Calculated properties

Task: estimate the r2SCAN result for NbAgO₃ [C2/c, No. 15].
Answer: formation energy -1.98 eV per atom

Q: What does r2SCAN give for Hf₂GeO₆ [C2/c, No. 15]?
A: The formation energy is -3.14 eV per atom.

Task: estimate the HSE06 result for Mg₂AgF₆ [P4₂/mnm, No. 136].
Answer: formation energy -2.81 eV per atom

Q: What does HSE06 give for Y₂SrS₂F₄ [I4/mmm, No. 139]?
A: The calculated band gap is 2.74 eV.

Q: What does HSE06+D3 give for MgGeO₄H₂ [Pm, No. 6]?
A: The net magnetic moment is 0.00 μB per atom.

Task: estimate the r2SCAN+rVV10 result for Y2Te2S [R-3m].
Answer: density 5.08 g/cm³, energy above competing phases 143 meV/atom and cohesive energy 5.14 eV/atom

Task: estimate the r2SCAN result for Hf₂Mn₂Ba₄O₁₁ [P4₂/mmc, No. 131].
Answer: density 7.24 g/cm³, energy above competing phases 57 meV/atom and cohesive energy 6.18 eV/atom

Q: What does HSE06 give for Fe₃LaO₆ [C2, No. 5]?
A: The calculated least direct gap is 3.15 eV.

Q: What does HSE06 give for Os₂Cd₂O₇ [Fd-3m, No. 227]?
A: The largest atomic moment is 1.27 μB, the magnetisation is 0.00 T and the lead of parallel spins over the best other order is -179 meV per magnetic atom.
Experiment gives Os2Cd2O7 (Fd-3m) an ordered moment of 0.59 μB (cubic pyrochlore, powder, for Os, neutron diffraction).

Task: estimate the r2SCAN+U result for MnScThO5 [Pc].
Answer: calculated least direct gap 0.61 eV

Task: estimate the r2SCAN+U result for Mn6GeO8 [I-4].
Answer: density 4.77 g/cm³

Task: estimate the r2SCAN+U result for inverse spinel CuFe2O4 [Imma].
Answer: bulk modulus 183 GPa

Q: What does r2SCAN+rVV10 give for ordered ZnSe₀.₅S₀.₅ [Pna2₁, No. 33]?
A: The formation energy is -0.89 eV per atom.

Q: What does r2SCAN give for Ti2Nb3C [P21/m] (no spin)?
A: The formation energy is -0.35 eV per atom.

Q: What does r2SCAN give for Mg4BeSi5F30 [R-3]?
A: The density is 3.18 g/cm³, the energy above competing phases is 26 meV/atom and the cohesive energy is 5.06 eV/atom.

Q: What does r2SCAN+rVV10 give for GaMgAt₅ [C2/m, No. 12]?
A: The volume is 40.1 Å³ per atom.

Task: estimate the r2SCAN result for Gd₂CaO₄ [Fd-3m, No. 227].
Answer: shear modulus 46 GPa and Young's modulus 122 GPa

Task: estimate the r2SCAN result for CrGa4Ge [I4/m].
Answer: density 6.26 g/cm³, energy above competing phases 171 meV/atom, cohesive energy 3.04 eV/atom and states at Fermi level 0.35 per eV per atom

Task: estimate the r2SCAN+D4 result for Bi₃AsTe₃ (001) [P2₁/m, No. 11].
Answer: surface energy 0.13 J/m²

Q: What does r2SCAN+rVV10 give for Au₅SbS₄ [P-1, No. 2]?
A: The density is 8.94 g/cm³, the energy above competing phases is 49 meV/atom and the cohesive energy is 3.49 eV/atom.

Task: estimate the r2SCAN result for Ti2MoFe6 [P-62m].
Answer: bulk modulus 159 GPa

Q: What does r2SCAN give for Cr₅C₂Se [P1, No. 1]?
A: The largest atomic moment is 3.68 μB, the magnetisation is 0.30 T and the size of the spin polarisation at Fermi level is 13 %.

Q: What does r2SCAN+rVV10 give for PtAg₄Se₃ [P-1, No. 2] (no spin)?
A: The density is 8.54 g/cm³, the cohesive energy is 3.40 eV/atom and the states at Fermi level is 0.316 per eV per atom.

Q: What does r2SCAN+U give for FeLu₄SbO₁₀ [Pm, No. 6]?
A: The formation energy is -3.12 eV per atom.